hexagonal iron(III) phosphate (P6₃, hexagonal)
functional: r²SCAN+U
highest magnetic moment on any atom: 3.85 μB
magnetization: 0.00 T
FM stabilisation energy against the most favourable competing order: -16 meV per magnetic atom
measured: FePO4 (Pnma): ordered moment 4.15 μB (for Fe, at 2 K, by neutron diffraction, on a powder)

orthorhombic Sr₂CoO₂(CO₃) (Ima2, orthorhombic)
functional: DFT-r2SCAN
highest magnetic moment on any atom: 2.38 μB
magnetization: 0.00 T
FM stabilisation energy against the most favourable competing order: -109 meV per magnetic atom

Tl3CoCl5 (I4/mcm)
functional: r²SCAN+U
highest magnetic moment on any atom: 2.58 μB
magnetization: 0.00 T
FM stabilisation energy against the most favourable competing order: -1 meV per magnetic atom

ZrSF (P4/nmm)
functional: DFT-PBE
highest magnetic moment on any atom: 0.25 μB
magnetization: 0.12 T
absolute spin polarisation at the Fermi level: 55 %
FM stabilisation energy against the most favourable competing order: 8 meV per magnetic atom

tetragonal Li₄FeO₅ (I4/m, tetragonal)
functional: r²SCAN+U
highest magnetic moment on any atom: 2.81 μB
magnetization: 0.64 T
absolute spin polarisation at the Fermi level: 81 %
FM stabilisation energy against the most favourable competing order: 31 meV per magnetic atom

spinel LiCo₂O₄
functional: r²SCAN+rVV10
highest magnetic moment on any atom: 0.37 μB
magnetization: 0.19 T
absolute spin polarisation at the Fermi level: 100 %
FM stabilisation energy against the most favourable competing order: 15 meV per magnetic atom

cubic Ba₂OsMoO₆ (Fm-3m, cubic)
functional: r²SCAN+U
highest magnetic moment on any atom: 1.53 μB
magnetization: 0.00 T

rhombohedral U₂B₂C (R-3m, rhombohedral)
functional: DFT-r2SCAN
remark: the magnetic order is undecided
highest magnetic moment on any atom: 0.86 μB
magnetization: 0.00 T
absolute spin polarisation at the Fermi level: 0.0 %
FM stabilisation energy against the most favourable competing order: -3 meV per magnetic atom

cubic ThMgCo₄ (F-43m, cubic)
functional: DFT-r2SCAN
highest magnetic moment on any atom: 1.39 μB
magnetization: 0.57 T
absolute spin polarisation at the Fermi level: 77 %
FM stabilisation energy against the most favourable competing order: 10 meV per magnetic atom

monoclinic CuCr₂O₄(SO₄)₂ (P2₁/c, monoclinic)
functional: DFT-r2SCAN
remark: the magnetic order is undecided
highest magnetic moment on any atom: 1.73 μB
magnetization: 0.00 T
FM stabilisation energy against the most favourable competing order: -16 meV per magnetic atom

tetragonal V₅Sb₄ (I4/m, tetragonal)
functional: DFT-r2SCAN
highest magnetic moment on any atom: 1.86 μB
magnetization: 0.36 T
absolute spin polarisation at the Fermi level: 17 %

orthorhombic LaCo₅H₃ (Amm2, orthorhombic)
functional: DFT-r2SCAN
highest magnetic moment on any atom: 2.04 μB
magnetization: 0.98 T
absolute spin polarisation at the Fermi level: 60 %
FM stabilisation energy against the most favourable competing order: 44 meV per magnetic atom

Mg4MnO5 (P-6m2)
functional: r²SCAN+U
highest magnetic moment on any atom: 4.19 μB
magnetization: 0.00 T
FM stabilisation energy against the most favourable competing order: -113 meV per magnetic atom

trigonal Fe₄CuP (P-3m1, trigonal)
functional: DFT-r2SCAN
highest magnetic moment on any atom: 2.81 μB
magnetization: 1.72 T
absolute spin polarisation at the Fermi level: 24 %
FM stabilisation energy against the most favourable competing order: 84.5 meV per magnetic atom

monoclinic MnCr₂O₆ (P2₁, monoclinic)
functional: r²SCAN+U
highest magnetic moment on any atom: 2.72 μB
magnetization: 0.97 T
absolute spin polarisation at the Fermi level: 100 %
FM stabilisation energy against the most favourable competing order: 12.5 meV per magnetic atom

monoclinic Mg₅CoO₆ (C2/m, monoclinic)
functional: r²SCAN+U
highest magnetic moment on any atom: 2.61 μB
magnetization: 0.00 T
FM stabilisation energy against the most favourable competing order: -1 meV per magnetic atom

Gd8O5N4H2 (R-3m)
functional: DFT-r2SCAN
highest magnetic moment on any atom: 6.89 μB
magnetization: 0.00 T
FM stabilisation energy against the most favourable competing order: -2 meV per magnetic atom

LiFe2WO6 (Fdd2)
functional: r²SCAN+U
highest magnetic moment on any atom: 3.89 μB
magnetization: 0.00 T
FM stabilisation energy against the most favourable competing order: -10 meV per magnetic atom

rock-salt europium monotelluride
functional: r²SCAN+rVV10
highest magnetic moment on any atom: 6.89 μB
magnetization: 1.18 T
absolute spin polarisation at the Fermi level: 99 %
FM stabilisation energy against the most favourable competing order: 11 meV per magnetic atom
measured: ordered moment 6.94 μB (NaCl type, for Eu, extrapolated to 0 K)

Sc3Ru2Si3 (P63/mcm)
functional: DFT-r2SCAN
remark: the magnetic order is undecided
highest magnetic moment on any atom: 0.68 μB
magnetization: 0.00 T
absolute spin polarisation at the Fermi level: 0.0 %
FM stabilisation energy against the most favourable competing order: -2 meV per magnetic atom

CeNi5SnSi2 (Cmcm)
functional: DFT-r2SCAN
remark: the magnetic order is undecided
highest magnetic moment on any atom: 0.94 μB
magnetization: 0.09 T
absolute spin polarisation at the Fermi level: 13 %
FM stabilisation energy against the most favourable competing order: 0.0 meV per magnetic atom

monoclinic TlMoF₆ (C2/m, monoclinic)
functional: DFT-r2SCAN
remark: the magnetic order is undecided
highest magnetic moment on any atom: 0.50 μB
magnetization: 0.09 T
FM stabilisation energy against the most favourable competing order: 0.0 meV per magnetic atom

perovskite CaTcO₃
functional: DFT-r2SCAN
highest magnetic moment on any atom: 1.53 μB
magnetization: 0.00 T
FM stabilisation energy against the most favourable competing order: -241 meV per magnetic atom

orthorhombic UOF₂ (Cmcm, orthorhombic)
functional: r²SCAN+rVV10
remark: the magnetic order is undecided
highest magnetic moment on any atom: 1.62 μB
magnetization: 0.48 T
FM stabilisation energy against the most favourable competing order: 1 meV per magnetic atom